Formula; Symmetry; Case; Functional; Remark; Result; measured
Cd3S2Se; Cm; -; DFT (PBE); -; computed band-gap energy 0.82 eV; -
Ca2NF (calcium nitride fluoride); P-3m1, No. 164; -; DFT (PBEsol); -; computed band-gap energy 1.56 eV; -
MoNTa; P4/nmm, No. 129; -1.5% (110) biaxial strain; DFT (PBEsol); -; "electronic DOS in a window of about ±0.2 eV centered on the Fermi energy 0.248 states/eV per atom; energy relative to the unstrained structure 12.85 meV per atom; mean in-plane stress σ∥ (positive = tensile) -11.61 GPa"; -
WMoS4; R3m; +1% uniaxial strain along [11-20]; PBE+D3(BJ); -; average Poisson strain -0.212 %; -
AgCu2In; F-43m, No. 216; -; rev-vdW-DF2; -; average volume per atom 16.1 Å³/atom; -
AuCuO2Rb6; P-6m2, No. 187; +3.6% (0001) biaxial strain; GLLB-SC; -; computed band-gap energy 3.41 eV; -
pyrochlore yttrium zirconate; -; -1.6% (001) biaxial strain; DFT (PBEsol); -; "energy relative to the unstrained structure 7.379 meV per atom; mean in-plane stress σ∥ (positive = tensile) -5.798 GPa"; -
GeTe4Zr; Cmc2_1, No. 36; ε_[001] = -3.6%, uniaxial; PBE+D3(BJ); -; computed band-gap energy 0.19 eV; GeTe4Zr (Cmc21): optical gap = 0.5 eV (roughly, an indirect gap, at room temperature, from a Tauc plot, on bulk flakes)
GeZrTi2O8; Imm2; on the lattice of HfZrTi2O8; DFT (PBE); -; "average nearest-neighbor distance 1.984 angstrom; average nearest-neighbor distance at the 6-coordinate Ge site 1.988 angstrom"; -
Ge2Te5Y2; P3m1, No. 156; P3m1 atomic arrangement with 36% mixed pairs; optB88-vdW; doubtful: it includes the strain energy of another functional's geometry; heat of formation -0.90 eV per atom; -
Mo2S3Te5W2; Pm, No. 6; ε_[100] = -0.75%, uniaxial; PBE+D3(BJ); -; "energy relative to the unstrained structure 0.665 meV per atom; axial stress under uniaxial loading (tensile positive) -1.182 GPa"; -
AlGaMg14; Amm2, No. 38; -; DFT (PBEsol); -; computed band-gap energy 0.00 eV; -